Benchmark for Hf6CoBi2 (P-62m)

Lattice constant c
- calculated, GGA-PBE: 3.622 Å
- experiment: 3.626 Å (polycrystal, powder XRD)

Lattice constant a
- calculated, GGA-PBE: 7.858 Å
- experiment: 7.778 Å (polycrystal, powder XRD)